Calculated properties

Within LDA, tetragonal Fe4CoBi4 [I4/m] is found to have a net magnetic moment μ of 1.2 μB per atom.
tetragonal Pd6NiAu [P4/mmm] (spin-unpolarized) was studied in r²SCAN, where its unit cell dimension a equals 3.907 Å, its unit cell dimension c equals 7.739 Å, its ρ_calc equals 12.57 g/cm³ and its mean nearest-neighbour distance equals 2.702 Å.
monoclinic VCuTe2 [P2_1/m] was studied in PET-OMat-S (machine-learned potential), where its ΔHf equals -0.2 eV atom⁻¹.
cubic CaTiIrAl [F-43m] was studied in HSE06, where its computed bandgap equals 1.3 eV.
IrAgCuAl5 [P3m1] was studied in PBEsol, where its mean atomic volume equals 16 Å³ per atom.
Within EAM (force field), bcc platinum is found to have a mean atomic volume of 16 Å³ per atom. As measured, Pt (Fm-3m) has a volume of 15.09 Å³/atom (diffraction).
monoclinic Hf2ZrSe4Te2 [Cm] (pressurized to 4 GPa) was studied in r²SCAN+D3(BJ), where its unit cell dimension a equals 19.48 Å, its b-axis lattice constant equals 3.743 Å, its unit cell dimension c equals 6.088 Å, its ρ_calc equals 7.624 g/cm³, its mean nearest-neighbour distance equals 2.678 Å and its minimum first-shell distance around Te equals 2.830 Å.
rhombohedral Ba2PdSe [R-3m] was studied in rMS-RPBEl, where its mean atomic volume equals 37 Å³ per atom.
cubic Rb2LiNF6 [Fm-3m] was studied in MS2, where its computed lowest direct band-gap energy E_dir equals 3.265 eV.
Within PET-OMAD-S (machine-learned potential), orthorhombic Pb3Si6C [Imm2] is found to have a ΔHf of 0.6 eV atom⁻¹.
Within r²SCAN, orthorhombic Ca2Ga2O5 [Ima2] is found to have a mean atomic volume of 12 Å³ per atom.
Ti3SiB [Cmcm] (at 2 GPa) was studied in r²SCAN, where its longest B bond length in the first coordination shell equals 2.202 Å and its (V − V0)/V0 equals -1.302 %.